Simulation summary

With PBE, we obtain for rhombohedral Ta$_{7}$C$_{6}$ (R$\bar{3}$, rhombohedral) a density of 14.28 g/cm³, an energy relative to competing phases of 7 meV/atom, an E$_{coh}$ of 8.63 eV/atom and a density of states at the Fermi energy of 0.38 per eV per atom. Calculations on orthorhombic ordered Sn$_{0.5}$Ge$_{0.5}$F$_{4}$ (Cmmm, orthorhombic) with r²SCAN+rVV10 yield a V/N of 12 Å³ per atom. Calculations on orthorhombic KFeO$_{2}$ (Pna2$_{1}$, orthorhombic) with r²SCAN+U+rVV10 yield a calculated band gap of 3.6 eV. With r²SCAN+rVV10, we obtain for orthorhombic ReCl$_{4}$ (Fdd2, orthorhombic) a maximum altermagnetic splitting ΔE$_{max}$ of 0.37 eV, an average altermagnetic spin splitting of 0.064 eV and an energy gain of the most stable altermagnetic configuration over the lowest non-altermagnetic one of 8.7 meV per magnetic atom. With r2SCAN, we obtain for cubic Cu$_{3}$TaTe$_{4}$ (P$\bar{4}$3m, cubic) a calculated band gap of 1.3 eV. As measured, MnO (manganosite, Fm-3m) has a bulk modulus of 162 GPa (powder, isothermal, static compression). With r²SCAN+rVV10, we obtain for tetragonal MnO (I$\bar{4}$m2, tetragonal) a bulk elastic modulus of 124 GPa. With HSE06, we obtain for orthorhombic TaO$_{2}$I (Cmcm, orthorhombic) a calculated band gap of 1.5 eV. With r²SCAN+U, we obtain for tetragonal Mg$_{4}$Co$_{2}$TiO$_{8}$ (I4/mmm, tetragonal) a maximum altermagnetic splitting ΔE$_{max}$ of 0.33 eV, an average altermagnetic spin splitting of 0.066 eV and an energy gain of the most stable altermagnetic configuration over the lowest non-altermagnetic one of 21.9 meV per magnetic atom. With PBEsol, we obtain for tetragonal YPt$_{2}$Si$_{2}$ (P4/nmm, tetragonal) (compare: elements) a GGA-PBEsol atomic volume of 16.88 Å³ per atom and a formation energy calculated with the PBEsol functional of -1.155 eV/atom. With r²SCAN+D4, we obtain for monoclinic AsSBr (P2$_{1}$/c, monoclinic) a total magnetic moment per atom of 0.0 Bohr magnetons per atom. With r2SCAN, we obtain for spinel Ni$_{3}$O$_{4}$ a formation energy from the elements of -1.1 eV/atom. With r²SCAN+U, we obtain for cubic Ac$_{2}$NiPdO$_{6}$ (Fm$\bar{3}$m, cubic) a calculated direct band gap of 1.64 eV. With HSE06, we obtain for tetragonal Li$_{2}$CdSiS$_{4}$ (I$\bar{4}$, tetragonal) a total magnetic moment per atom of 0.0 Bohr magnetons per atom. Calculations on TlYP2Se6 (P21) with HSEsol yield a formation energy from the elements of -0.8 eV/atom. Experimentally, EuTiO3 (Pm-3m) has a volume of 11.91 Å³/atom (diffraction). Calculations on antiferrodistortive EuTiO$_{3}$ with HSE06 yield a V/N of 12 Å³ per atom. Calculations on UTaO4 (R-3m) with r²SCAN+U yield a formation energy from the elements of -3.2 eV/atom. Calculations on NaMnTe2 (Pc) with r2SCAN yield a total magnetic moment per atom of 0.0 Bohr magnetons per atom. With r²SCANh, we obtain for triclinic LiHB$_{2}$O$_{4}$ (P1, triclinic) a calculated direct band gap of 7.42 eV, a density of 2.16 g/cm³ and an energy relative to competing phases of 60 meV/atom. Calculations on tetragonal MgMn$_{2}$Ni$_{4}$Al (P4/mmm, tetragonal) with r2SCAN yield a formation energy from the elements of -0.3 eV/atom. With r2SCAN, we obtain for tetragonal KBaFeH$_{7}$ (P$\bar{4}$2$_{1}$m, tetragonal) a V/N of 13 Å³ per atom. With PBE, we obtain for MgTi(BO3)2 (R-3) a total magnetic moment per atom of 0.0 Bohr magnetons per atom. Calculations on Re4CoAl3 (P4/mmm) with r2SCAN yield a formation energy from the elements of -0.3 eV/atom. With r²SCAN+rVV10, we obtain for tetragonal ThSbTe (P4/nmm, tetragonal) a total magnetic moment per atom of 0.0 Bohr magnetons per atom. With r²SCAN+rVV10, we obtain for CsCaZnCl5 (C2/c) a total magnetic moment per atom of 0.0 Bohr magnetons per atom. Calculations on tetragonal ordered CuBr$_{0.5}$Cl$_{0.5}$ (P4/nmm, tetragonal) with r²SCAN+rVV10 yield a bulk elastic modulus of 26 GPa. With r2SCAN, we obtain for tetragonal SrPd$_{2}$AuSb (P4/nmm, tetragonal) a V/N of 22 Å³ per atom. With r2SCAN, we obtain for hexagonal V$_{2}$Ru$_{2}$C (P6$_{3}$/mmc, hexagonal) a maximum atomic magnetic moment μ$_{max}$ of 0.44 Bohr magnetons, a magnetisation μ$_{0M}$ of 0.22 T, an absolute spin polarisation at the Fermi level of 10 % and a lowest energy among non-FM spin configurations, referenced to FM of 2.5 meV per magnetic atom. With HSE06, we obtain for monoclinic TaNBr$_{2}$ (P2$_{1}$/m, monoclinic) a total magnetic moment per atom of 0.0 Bohr magnetons per atom. With r2SCAN, we obtain for monoclinic ordered In$_{0.2}$Al$_{0.8}$As (P2$_{1}$, monoclinic) a total magnetic moment per atom of 0.0 Bohr magnetons per atom. With r2SCAN, we obtain for monoclinic Y$_{2}$MgO$_{2}$Br$_{4}$ (P2$_{1}$/m, monoclinic) a formation energy from the elements of -2.7 eV/atom. As measured, TlReO4 (phase not stated) has a density of 6.89 g/cm³. Calculations on triclinic TlReO$_{4}$ (P$\bar{1}$, triclinic) with r²SCAN+rVV10 yield a density of 7.41 g/cm³ and an E$_{coh}$ of 5.27 eV/atom. Calculations on hexagonal ScVB$_{4}$ (P6/mmm, hexagonal) with r2SCAN yield a formation energy from the elements of -0.9 eV/atom.